DFT results

crystal  symmetry  system  experiment  functional  remark  result
MgPb3S2SeTe  I4mm  +1.6% uniaxial strain along [110]  -  r²SCAN0  -  E_onset (α = 10 μm⁻¹) 2.828 eV; reflectivity R(λ = 589 nm) 31.14 %; refractive index at a wavelength of 589 nm 3.525; imaginary part of the refractive index at 589 nm 0.001; refractive index at a wavelength of 193 nm 1.470; imaginary part of the refractive index at 193 nm 2.198
ordered Zr0.5Ti0.5Ir2Cu  P4/mmm, tetragonal  under biaxial strain of -1% in the (100) plane  -  GGA-PBEsol  -  N(E) within ~0.4 eV of EF 0.710 states/eV per atom; energy relative to the unstrained structure 3.448 meV atom⁻¹; mean biaxial stress (tension positive) -3.646 GPa
CsAgRuCl6  P312, trigonal  -  -  GGA-PBEsol  -  formation energy from the elements -0.88 eV atom⁻¹
Pd6MnNiS8  P2/m, monoclinic  uniaxial [100] strain of +1%, laterally clamped  -  PBEsol+DMFT  -  computed energy gap 0.00 eV
LaTlS2  R-3m, rhombohedral  using the LaTlSe2 cell parameters  -  optB88-vdW  -  mh* (harmonic average over directions) 0.469 m₀; Voigt–Reuss–Hill shear modulus 17.71 GPa; VRH-averaged elastic modulus E 43.63 GPa; C11 61.64 GPa; C12 15.75 GPa
Nb6Re7  R-3m  -  -  PET-OMat-S (machine-learned potential)  -  Voigt–Reuss–Hill shear modulus 70.97 GPa; VRH-averaged elastic modulus E 194.7 GPa; C11 371.9 GPa; C12 213.2 GPa; C13 191.2 GPa; C33 340.7 GPa
Au2ZnSiSe4  Pmn2_1, orthorhombic  -  -  r²SCAN  -  computed energy gap 1.28 eV
VMo8  I4/mmm  -  -  r²SCAN  -  N(E) within ~0.2 eV of EF 0.518 states/eV per atom
SiNH6F  R3m  at 2 GPa  -  HSE06+D3  -  atomic volume 9.2 A^3/atom
germanium carbide  R3m, rhombohedral  using the SiC cell parameters  -  HSE  -  computed energy gap 3.00 eV
InGa5P2As4  Pm, monoclinic  under biaxial strain of -1.2% in the (001) plane  -  GGA-PBEsol  -  atomic volume 22.2 A^3/atom
n-decane (C10H22)  -  -  -  mBJ  doubtful  mh* (harmonic average over directions) 3.528 m₀
1T-VS2  P-3m1  -  -  rev-vdW-DF2  -  N(E) within ~0.2 eV of EF 0.726 states/eV per atom; Fermi-surface average of vF 3.165 10⁵ m/s
Mg2LaAu2Ga2  R-3m, rhombohedral  -  -  HSE  -  computed energy gap 0.00 eV
chalcopyrite magnesium silicon arsenide  I-42d, tetragonal  sheared by +2.25% between the [100] and [001] axes  unstrained MgSiAs2 (I-42d): optical gap = 1.83 eV (at an unstated temperature)  HSE  -  computed energy gap 1.81 eV
Cs3MnCl5  I4/mcm, tetragonal  -  -  LDA  doubtful: it includes the strain energy of another functional's geometry  formation energy from the elements -1.79 eV atom⁻¹